First-principles data

compound; symmetry; case; expt.; theory; remark; highest-frequency Γ mode without LO–TO splitting [1/cm]
Eu2Ag6AlGa3; P-6m2; -; -; PET-OMat-S (machine-learned potential); without LO-TO splitting; 272
BAl2PAs2; #119; -; -; DFT-LDA; without LO-TO splitting; 599
SrAu2Sn2; #139; -; -; DFT (PBEsol); without LO-TO splitting; 146
ordered Ga0.6Al0.4As0.2Sb0.8; #44; uniaxially strained by -0.75% along [010]; -; r2SCAN meta-GGA; without LO-TO splitting; 348
Zr3V2Zn; #123; keeping the Zr3Ti2Zn lattice; -; BEEF-vdW; without LO-TO splitting; 233
layered LiNbO2; -; under biaxial strain of +2% in the (10-10) plane; -; r2SCAN meta-GGA; without LO-TO splitting; 699
CdIn2SnO6; #148; -; -; PET-OMAD-S (machine-learned potential); without LO-TO splitting; 633
4H-SiC; P63mc; at 10 GPa; SiC (3-layer polytype, F-43m) at ambient pressure: highest zone-centre phonon = 795 cm⁻¹ (Raman); r2SCAN meta-GGA; without LO-TO splitting; 969
antiperovskite Ca3SnO; -; uniaxially strained by -1.5% along [111]; -; CHGNet 0.3.0 (machine-learned potential); without LO-TO splitting; 165
RuCuTi2; #225; -; -; optB88-vdW; without LO-TO splitting; 253
SnH4; #15; under 3 GPa; -; r2SCAN+D3(BJ); without LO-TO splitting; 1977
VMnGa; #107; uniaxially strained by +0.75% along [001]; -; DFT (PBEsol); without LO-TO splitting; 347
V4Cr2N3; #5; -; -; DFT (PBEsol); without LO-TO splitting; 699
LiSnF3; #160; -; -; DFT (PBEsol); without LO-TO splitting; 380
Si3Se4; Pbam; -0.8% uniaxial strain along [010]; -; DFT (PBEsol); without LO-TO splitting; 385
Hf2NbAlC4; #47; -; -; PET-OMAD-S (machine-learned potential); without LO-TO splitting; 733
rhombohedral perovskite LaAlO3; -; -; -; r2SCAN meta-GGA; without LO-TO splitting; 771
InGa4PAs4; R3m; -; -; PET-OMAD-S+D3(BJ) (machine-learned potential); without LO-TO splitting; 360
NbC; #63; keeping the NbB lattice; -; PET-OMat-S (machine-learned potential); without LO-TO splitting; 511
RuCo2NiSi8; #123; -; -; GFN1-xTB (tight binding); "doubtful: it relaxed to a cell whose proportions differ from the given one's by over 8%; without LO-TO splitting"; 414
ordered In0.25Ga0.75P0.75As0.25; #38; under uniaxial strain of +1% in the [001] direction, other dimensions fixed; -; MACE-MPA-0+D3(BJ) (machine-learned potential); without LO-TO splitting; 358
ordered YP0.75Sb0.25; #65; -; -; r2SCAN meta-GGA; without LO-TO splitting; 296
delafossite AgAlO2; R-3m; +2.4% biaxial strain in the (10-10) plane; unstrained AgAlO2 (3-layer polytype, R-3m): highest zone-centre phonon = 711 cm⁻¹ (powder, Raman); r2SCAN meta-GGA; without LO-TO splitting; 668
ZrNi2Cu; #123; -; -; MACE-MPA-0 (machine-learned potential); without LO-TO splitting; 223